DFT results

| crystal | symmetry | system | functional | remark | result | observed |
|---|---|---|---|---|---|---|
| AsSeF | P2_1/m | - | rVV10 | - | calculated E_g (direct) 1.170 eV | - |
| Cs2SrI3Cl | Immm | - | r2SCAN meta-GGA | - | mass density 3.596 g/cm^3; mean distance to the closest neighbouring atom 3.290 Å; unit-cell parameter a 5.631 Å; lattice constant b 6.363 Å; lattice parameter c 19.84 Å; average nearest-neighbor distance at the 2-coordinate Sr site 2.816 Å | - |
| AsF3 | Pna2_1 | at 1.5 GPa | HSE06+D3(BJ) | - | lowest zone-center optical phonon frequency (negative if imaginary) 21.91 1/cm | - |
| Cs2AlH5 | P4/mmm | - | r2SCAN meta-GGA | without LO-TO splitting | top zone-centre optical mode 1510 1/cm | - |
| ZnBr3 | C2 | - | HSE12 | - | calculated electronic band gap 4.01 eV | - |
| MgHg2Te3 | Imm2 | - | PBEsol+D3(BJ) | - | bulk modulus B_0 48 GPa | - |
| BS | Fmm2 | on the lattice of BSe | r²SCAN+D3(BJ) | - | calculated E_g (direct) 2.863 eV | - |
| Na2O | Fm-3m | - | GGA-PBEsol | - | calculated electronic band gap 1.94 eV | - |
| TiIr2Cu | I4/mmm | - | PBEsol+DMFT | - | largest long-lived d-shell local moment in the paramagnetic state 0.065 Bohr magnetons; maximum instantaneous local moment of a d shell 1.549 Bohr magnetons; m*/m_band 1.027 | - |
| InAl3P3Sb | P3m1 | - | GGA-PBEsol | - | shear sound speed (polycrystalline) 3.130 km s⁻¹; Debye temperature from elastic constants 361.9 K | - |
| NaH | Fm-3m | - | GGA-PBEsol | without LO-TO splitting | top zone-centre optical mode 522 1/cm | highest zone-centre phonon = 500.3 cm⁻¹ (powder, zone-centre TO phonon) |
| InAl3As2Sb2 | R3m | +1.5% biaxial strain in the (0001) plane | r²SCAN+SOC | - | cell volume per atom 28.1 Å^3/atom | - |
| BaMgAg2Al | I-4m2 | - | HISS | - | calculated electronic band gap 0.00 eV | - |
| Rh3Zn | Pm-3m | - | MS0 | - | E_f -0.08 eV atom⁻¹ | - |
| Sn3Ge2Si3 | Cm | - | optB88-vdW | doubtful: it includes the strain energy of another functional's geometry | energy relative to the composition-weighted average of Ge5Si3 and Sn5Si3 in their Cm forms 24.78 meV/atom | - |
| Al2B3P4Sb | R3m | - | DFT-LDA | - | lowest zone-center optical phonon frequency (negative if imaginary) 77.49 1/cm | - |
| NaTlO2 | R3m | - | GGA-PBEsol | - | hole conductivity effective mass (directional harmonic mean) 1.195 mₑ; elastic stiffness constant C11 158.7 GPa; elastic stiffness constant C12 67.80 GPa; elastic stiffness constant C13 30.29 GPa; elastic stiffness constant C33 153.3 GPa | - |
| Ta3Mo5 | Fmmm | - | PET-MAD-S 1.6 (machine-learned potential) | - | lowest zone-center optical phonon frequency (negative if imaginary) 113.1 1/cm | - |
| Sc3O | P6_322 | - | GGA-PBEsol | - | bulk modulus B_0 90 GPa | - |
| Sc2PS | C2/m | - | PET-MAD-S 1.6 (machine-learned potential) | - | maximum zone-centre vibrational frequency of the computational cell 343.9 1/cm | - |
| K2PbGeBr6 | R3 | at 6 GPa | HSE06 hybrid DFT | - | cell volume per atom 28.4 Å^3/atom | - |
| WPt3In2 | P4/mmm | on the lattice of WNi3In2 | HSE06 hybrid DFT | without LO-TO splitting | top zone-centre optical mode 241 1/cm | - |
| Nb2Co | I4/mcm | - | MS-B86bl | - | cell volume per atom 15.3 Å^3/atom | - |
| OsCu5 | Cmmm | on the lattice of OsPt5 | r²SCAN+rVV10 | - | DOS within ~0.2 eV of E_F 0.830 states/eV per atom | - |
| SrMg2H6 | P4/mmm | at 8 GPa | N12 | - | calculated electronic band gap 2.64 eV | - |
| V2Ir3Ga | P4/mmm | - | vdW-DF2 | - | DOS within ~0.2 eV of E_F 0.961 states/eV per atom | - |
| SrB2PtO6 | R-3 | +3% biaxial strain in the (11-20) plane, other dimensions held | GGA-PBEsol | without LO-TO splitting | top zone-centre optical mode 1228 1/cm | - |
| ScHfAg | P2_1/m | - | HSEsol | - | cell volume per atom 20.4 Å^3/atom | - |
| BaZnLa2O5 | Immm | - | MACE-MPA-0 (machine-learned potential) | - | E_f -2.92 eV atom⁻¹ | - |
| CsRbCaF4 | I4mm | - | HLE17 | - | average electron effective mass 0.57 mₑ | - |
| KNa2Au3SbP | R3m | - | r2SCAN meta-GGA | - | cell volume per atom 25.0 Å^3/atom | - |
| CsLi2F3 | I4/mmm | - | AM05 | - | cell volume per atom 13.8 Å^3/atom | - |